Calculated properties

InBr (space group Fm-3m); HSE06+D3; calculated lowest direct bandgap: 2.00 eV; volumetric mass density: 4.24 g/cm^3; decomposition energy ΔEd (compound minus competing phases): 33 meV atom⁻¹; vs measured: InBr (Cmcm): smallest direct gap 2.33 eV (2 K, polarised reflection); InBr (orthorhombic, Cmcm): density 4.96 g/cm³ (298 K)